Computed values

crystal, symmetry, system, theory, remark, result, experiment
Ti₃SiO₈, C2/m, -1% biaxial strain in the (001) plane, GW (G0W0@PBE), -, theoretical lowest direct bandgap 3.009 eV, -
HfZrMo₂O₈, C222, -, PBE, -, magnetic moment per atom 0.3 μB per atom, -
TeMoO6, P4mm, -, PBEsol, -, static dielectric constant 31, -
hafnium titanate, P2₁/m, "+3.6% uniaxial strain along [010], other dimensions held", PBEsol, -, theoretical band-gap energy 2.8 eV, "HfTiO4 (orthorhombic, Pbcn): optical gap = 3.42 eV (film, annealed, indirect allowed transition, XPS Hf:Ti 0.38:0.62, optical absorption)"
Hf₂SnSiO₈, P1̄, +0.5% biaxial strain in the (010) plane, PBE, doubtful: it includes the strain energy of another functional's geometry, strain energy E_s -2.565 meV/atom, -
lead(IV) fluoride, I4/mmm, -, PBE+D3(BJ), -, static dielectric constant 10, -
SnSiO₄, F4̄3m, -, MACE-MPA-0+D3(BJ) (machine-learned potential), -, longitudinal sound velocity v_l (polycrystalline) 7.284 km/s; polycrystalline transverse sound velocity 3.105 km/s; Debye characteristic temperature from elastic data 368.6 K, -
monoclinic zirconium(IV) oxide, -, -, HSE06@PBE, -, theoretical band-gap energy 5.6 eV, band gap = 5.5 eV
Li₂SrHfGe₂, P6̄2m, -3.6% uniaxial strain along [11-20], PBE, -, theoretical band-gap energy 0.0 eV, -
germanium monohydride, P4₂/mmc, -, PBEsol, -, density 5.267 g cm⁻³; average nearest-neighbor distance ⟨d_NN⟩ 2.058 Å; a 2.756 Å; length of lattice vector c 6.112 Å; average distance from the Ge site to its 4 nearest neighbors 2.058 Å, -
Ge2SbBiTe5, P3m1, -, rev-vdW-DF2, -, E_f -0.1 eV atom⁻¹, -
Pt2Ni2SiGe3, Pm, +3% biaxial strain in the (001) plane, PBEsol, -, V/N 15 Å³ per atom, -
Ni₃AgIn₆, P3m1, -, LAK, -, theoretical band-gap energy 0.0 eV, -
Ge₂SiC, R3m, at 3 GPa, GFN1-xTB (tight binding), -, V/N 17 Å³ per atom, -
PdCoSi2, P4mm, -, SevenNet-0 (machine-learned potential), doubtful: it relaxed to a cell whose proportions differ from the given one's by over 8%, V/N 13 Å³ per atom, -
Zr3Mo2CrN6, P3m1, -, PBE, not the ground state, "near-Fermi-level density of states (DOS, window half-width ≈ 0.4 eV) 0.453 states/eV per atom; electron spin polarization in an energy window around E_F 7.93 %; largest local magnetic moment (spin contribution) 2.160 μB", -
zirconium(III) nitride, Fm3̄m, on the lattice of TiN, PBEsol, -, "near-Fermi-level density of states (DOS, window half-width ≈ 0.2 eV) 0.256 states/eV per atom; average v_F 12.28 10⁵ m/s", -
D03 Fe₃Ga, -, -, r2SCAN+rVV10, -, magnetic moment per atom 1.8 μB per atom, -
common salt, -, +1.5% uniaxial strain along [111], PBE+D3, -, V/N 23 Å³ per atom, unstrained NaCl (Fm-3m): volume = 22.43 Å³/atom (diffraction)
InGaAs₂, P3m1, -1.5% biaxial strain in the (0001) plane, PBE, without LO-TO splitting, highest phonon wavenumber at q = 0 (without LO–TO splitting) 237 cm^-1, -
Zn₂GeSiN₄, Pc, -, PBE, -, hole effective mass m_h* harmonically averaged over directions 1.099 m_0, -
Ge2As2STe4, Cm, -, PET-OMAD-S (machine-learned potential), -, E_f 0.0 eV atom⁻¹, -
Na2CO3, C2/m, -1.5% biaxial strain in the (001) plane, PBE0@PBE, -, theoretical band-gap energy 6.5 eV, -
TiMnCo, Imma, -, SevenNet-0 (machine-learned potential), -, E_f -0.3 eV atom⁻¹, -